Task: estimate the DFT (PBEsol) result for rock salt CaTe in #225 (-2% biaxial strain parallel to (111)).
Answer: arithmetic mean of the Voigt and Reuss shear moduli 26.88 GPa, aggregate Young's modulus Y (VRH) 67.17 GPa, E_strain 5.671 meV per atom, mean in-plane stress (negative in compression) -1.477 GPa and VRH Poisson's ratio 0.249

Task: estimate the DFT (PBEsol) result for SrHgO2 in #166.
Answer: arithmetic mean of the Voigt and Reuss shear moduli 15.20 GPa, aggregate Young's modulus Y (VRH) 42.19 GPa, elastic constant C11 77.92 GPa, elastic constant C12 34.18 GPa and elastic constant C13 50.77 GPa

Task: estimate the PET-OMat-S (machine-learned potential) result for TiMoC in #156 (remark: doubtful: the cell is unstable against strain in DFT).
Answer: arithmetic mean of the Voigt and Reuss shear moduli 84.04 GPa, aggregate Young's modulus Y (VRH) 222.8 GPa, elastic constant C11 393.4 GPa, elastic constant C12 131.2 GPa, elastic constant C13 125.1 GPa and elastic constant C33 371.3 GPa

Task: estimate the PBE+D3 result for tetragonal BaO2.
Answer: arithmetic mean of the Voigt and Reuss shear moduli 35.65 GPa, aggregate Young's modulus Y (VRH) 90.96 GPa, elastic constant C11 132.0 GPa, elastic constant C12 55.22 GPa and elastic constant C13 29.07 GPa

Task: estimate the PET-OMAD-S (machine-learned potential) result for antiperovskite Sc3InB in #221.
Answer: arithmetic mean of the Voigt and Reuss shear moduli 47.11 GPa, aggregate Young's modulus Y (VRH) 116.9 GPa, elastic constant C11 156.9 GPa, elastic constant C12 34.23 GPa, elastic constant C44 39.45 GPa and VRH Poisson's ratio 0.241

Task: estimate the DFT (PBEsol) result for B3N2As in I-4m2 (+0.8% biaxial strain in the (001) plane).
Answer: arithmetic mean of the Voigt and Reuss shear moduli 217.9 GPa, aggregate Young's modulus Y (VRH) 503.5 GPa, elastic constant C11 537.6 GPa, elastic constant C12 54.38 GPa and elastic constant C13 127.4 GPa

Q: What does DFT (PBEsol) give for GaN (+0.8% biaxial strain parallel to (11-20))?
A: The arithmetic mean of the Voigt and Reuss shear moduli is 106.6 GPa, the aggregate Young's modulus Y (VRH) is 267.2 GPa, the E_strain is 1.323 meV per atom, the VRH Poisson's ratio is 0.254 and the v_L (polycrystal) is 7.307 km/s.
In experiments on unstrained GaN (hexagonal, P63mc), the shear modulus is 121 GPa (Voigt average of measured single-crystal stiffnesses) and the Young's modulus is 305 GPa (Voigt average of measured single-crystal stiffnesses). In experiments on unstrained GaN (wurtzite, P63mc), the Poisson's ratio is 0.23 and the longitudinal speed of sound is 8 km/s.

Q: What does PET-OMAD-S (machine-learned potential) give for zinc-blende ZnS in F-43m?
A: The arithmetic mean of the Voigt and Reuss shear moduli is 33.46 GPa, the aggregate Young's modulus Y (VRH) is 87.48 GPa, the elastic constant C11 is 102.5 GPa, the elastic constant C12 is 62.29 GPa, the elastic constant C44 is 47.07 GPa and the VRH Poisson's ratio is 0.307.
In the lab, it shows a shear modulus of 31.5 GPa (sphalerite, 298 K, isotropic average), a Young's modulus of 74.5 GPa (Cleartran grade), a C11 of 104.6 GPa (single crystal, 300 K), a C12 of 64.8 GPa (cubic (-43m), single crystal), a C44 of 46.2 GPa (cubic ZnS structure) and a Poisson's ratio of 0.32 (β).

Q: What does PET-OMAD-S (machine-learned potential) give for CdHgS2 in #115?
A: The arithmetic mean of the Voigt and Reuss shear moduli is 15.71 GPa, the aggregate Young's modulus Y (VRH) is 43.30 GPa, the elastic constant C11 is 86.41 GPa, the elastic constant C12 is 38.39 GPa, the elastic constant C13 is 53.80 GPa and the elastic constant C33 is 69.18 GPa.

Task: estimate the DFT (PBEsol) result for B1 PbSe.
Answer: arithmetic mean of the Voigt and Reuss shear moduli 30.40 GPa, aggregate Young's modulus Y (VRH) 76.78 GPa, elastic constant C11 138.7 GPa, elastic constant C12 11.56 GPa, elastic constant C44 17.63 GPa and highest Γ-point phonon frequency of the simulation cell 88.98 cm^-1
In experiments on it, the shear modulus is 25.3 GPa (rock salt, ultrasonic sound velocity), the Young's modulus is 64.3 GPa (polycrystal, PECS sintered, resonant ultrasound spectroscopy), the C11 is 123.7 GPa (rock salt, 298 K), the C12 is 19.8 GPa (rock salt, 195.8 K) and the C44 is 15.91 GPa (298 K).

Q: What does PET-OMAD-S (machine-learned potential) give for hexagonal La2O2S in P-3m1?
A: The arithmetic mean of the Voigt and Reuss shear moduli is 41.68 GPa, the aggregate Young's modulus Y (VRH) is 108.9 GPa, the elastic constant C11 is 162.4 GPa, the elastic constant C12 is 69.89 GPa, the elastic constant C13 is 58.13 GPa and the elastic constant C33 is 149.8 GPa.

Q: What does DFT (PBEsol) give for GaAs?
A: The arithmetic mean of the Voigt and Reuss shear moduli is 42.95 GPa, the aggregate Young's modulus Y (VRH) is 106.8 GPa, the elastic constant C11 is 109.1 GPa, the elastic constant C12 is 49.46 GPa, the elastic constant C44 is 54.82 GPa and the VRH Poisson's ratio is 0.243.
In the lab, it shows a shear modulus of 46.6 GPa, a Young's modulus of 117 GPa, a C11 of 121.1 GPa, a C12 of 53.8 GPa (cubic, single crystal), a C44 of 59.5 GPa (298 K) and a Poisson's ratio of 0.24.

Q: What does DFT (PBEsol) give for 3C-SiC in #216 (10 GPa)?
A: The arithmetic mean of the Voigt and Reuss shear moduli is 195.4 GPa, the aggregate Young's modulus Y (VRH) is 468.4 GPa, the elastic constant C11 is 427.7 GPa, the elastic constant C12 is 174.1 GPa and the elastic constant C44 is 261.2 GPa.
Experiment gives SiC (3C, F-43m) at ambient pressure a C44 of 250 GPa. Experiment gives SiC (cubic, F-43m) at ambient pressure a C11 of 390 GPa. Experiment gives SiC (β (3C), F-43m) at ambient pressure a Young's modulus of 480 GPa (single crystal, whiskers, along whisker axis). Experiment gives SiC (β, F-43m) at ambient pressure a C12 of 142 GPa (single crystal, 298 K). Experiment gives SiC (β, cubic, F-43m) at ambient pressure a shear modulus of 168.3 GPa.

Q: What does DFT (PBEsol) give for K2ClF in #123?
A: The arithmetic mean of the Voigt and Reuss shear moduli is 12.42 GPa, the aggregate Young's modulus Y (VRH) is 31.53 GPa, the highest Γ-point phonon frequency of the simulation cell is 222.6 cm^-1, the VRH Poisson's ratio is 0.269, the v_L (polycrystal) is 4.262 km/s and the isotropic aggregate V_S is 2.394 km/s.

Task: estimate the PET-OMAD-S (machine-learned potential) result for rock salt KBr in #225.
Answer: arithmetic mean of the Voigt and Reuss shear moduli 7.84 GPa, aggregate Young's modulus Y (VRH) 20.02 GPa, elastic constant C11 34.96 GPa, elastic constant C12 4.85 GPa, elastic constant C44 4.91 GPa and highest Γ-point phonon frequency of the simulation cell 116.9 cm^-1
In the lab, it shows a shear modulus of 7.94 GPa (rock salt, 293 K, Hill average of single-crystal constants, resonance), a Young's modulus of 27 GPa, a C11 of 40.9 GPa (3 K, ultrasonic pulse-echo overlap), a C12 of 5.8 GPa (NaCl type, single crystal, 298 K, adiabatic) and a C44 of 5.1 GPa (rock-salt, single crystal, 293 K).

Task: estimate the DFT (PBEsol) result for galena (PbS).
Answer: arithmetic mean of the Voigt and Reuss shear moduli 32.26 GPa, aggregate Young's modulus Y (VRH) 81.97 GPa, elastic constant C11 144.9 GPa, elastic constant C12 16.78 GPa, elastic constant C44 19.60 GPa and highest Γ-point phonon frequency of the simulation cell 120.5 cm^-1
In the lab, it shows a shear modulus of 31.9 GPa (galena, 298 K, isotropic average), a Young's modulus of 83.3 GPa (galena, isotropic mean value for mineral), a C11 of 126 GPa (cubic, single crystal, 298 K), a C12 of 29.8 GPa (300 K) and a C44 of 24.8 GPa (galena, single crystal, 298 K).